Calculated properties

Within r2SCAN+rVV10, LaZrF7 (#11) is found to have a magnetization M of 0.0 μB per atom. Within HSEsol, LiMg2GaS4 (#82) is found to have a magnetization M of 0.0 μB per atom. Within r2SCANh, layered LiVO2 (R-3m) is found to have a magnetization M of 0.0 μB per atom. Within PBE, LaNi3O4 (#223) is found to have a magnetization M of 0.1 μB per atom. PtIF (Pc) was studied in r2SCAN+rVV10, where its magnetization M equals 0.0 μB per atom. Within r2SCAN+rVV10, K2CdRuCl6 (#225) is found to have a magnetization M of 0.0 μB per atom. Within HSE06, thallium tantalum selenide (#217) is found to have a magnetization M of 0.0 μB per atom. GdRh3B (Pm-3m) was studied in r2SCAN, where its magnetization M equals 1.3 μB per atom. As measured, it has a saturation moment per atom of 1.374 μB (cubic perovskite, ceramic, 2 K, isothermal magnetisation).